Calculated properties

formula	symmetry	observed	functional	remark	total magnetic moment per atom [μB/atom]
AgC4N3	Ima2	-	r2SCAN+D4	-	0.00
MgRb2GeCl6	R-3	-	r2SCAN+rVV10	-	0.00
lithium titanium copper phosphide Li4TiCuP3	Imm2	-	r2SCAN+rVV10	-	0.00
Y2Os3Be intermetallic	R-3m	-	DFT (r2SCAN)	-	0.00
radium strontium hafnium oxide Ra2SrHf3O9	P21/c	-	DFT (r2SCAN)	-	0.00
Pb3Bi2 intermetallic	R-3m	-	r2SCAN+rVV10	-	0.00
LiCaP	P63/mmc	-	r2SCAN+rVV10	-	0.00
BaSbO2Cl	Cmcm	-	HSE06+D3	-	0.00
VO2(OH)	Cc	-	r2SCAN+D4	-	0.00
gadolinium iridium hydride GdIrH2	Cmcm	-	DFT (r2SCAN)	the magnetic order is undecided	0.00
L12 FePt3	Pm-3m	Fe0.25Pt0.75 (alloy, Fm-3m): saturation moment per atom 0.94 μB (4.2 K, magnetization)	DFT (r2SCAN)	-	0.00
alpha-LiSiON	-	-	r2SCAN+D4	-	0.00